DFT results

WSi3C4 (Amm2), -1.5% biaxial strain in the (001) plane by DFT (PBEsol) → electronic DOS in a window of about ±0.2 eV centered on the Fermi energy 0.356 states/eV per atom, strain energy 4.399 meV per atom, average of the two in-plane principal stresses (tension taken as positive) -4.567 GPa
Y3ScC2Se2 (P3m1) by DFT (PBEsol) → C33 222.4 GPa, C44 78.48 GPa, ν (Hill average) 0.227, longitudinal sound speed in the polycrystalline material 6.131 km s⁻¹, polycrystalline transverse sound velocity 3.646 km s⁻¹, Debye temperature derived from elastic moduli 452.7 K
KTlPb2Br6 (R3) by DFT (PBEsol) (remark: without LO-TO splitting) → highest phonon wavenumber at q = 0 (without LO–TO splitting) 147 1/cm
Ba2BiTaO6 (R-3), -2% biaxial strain in the (10-10) plane by DFT (r2SCAN) → low-frequency dielectric constant 80.2
Ir7Cu (Fm-3m) by WC → theoretical E_g 0.00 eV
Ga2Te5 (I4/m), +2.4% biaxial strain in the (001) plane by DD-PBE0 → theoretical E_g 1.48 eV [experimental value: Ga2Te5 (I4/m): smallest direct gap = 1.36 eV (film, optical absorption corrected for scattering)]
RbVF6 (R-3m) by DFT-LDA → enthalpy of formation -3.05 eV atom⁻¹
WPt4Al3 (P4/mmm) by DFT (PBEsol) → volume 14.4 Å³/atom
ordered Ge0.5Sn0.5 (P-6m2) by DFT (r2SCAN) → volume 28.8 Å³/atom
WSn2S2Se4 (P3m1) by rVV10 → C33 39.44 GPa, C44 9.91 GPa, ν (Hill average) 0.274
La2Cu (P-3m1) by DFT (r2SCAN) → volumetric mass density 6.268 g/cm3, average nearest-neighbor distance 2.998 angstrom, lattice parameter a 3.814 angstrom, c 7.179 angstrom, ⟨d_NN⟩ (Cu site, 6-fold coordination) 2.998 angstrom
HgMg2S3 (Cm) by r2SCAN+D4 → volume 23.5 Å³/atom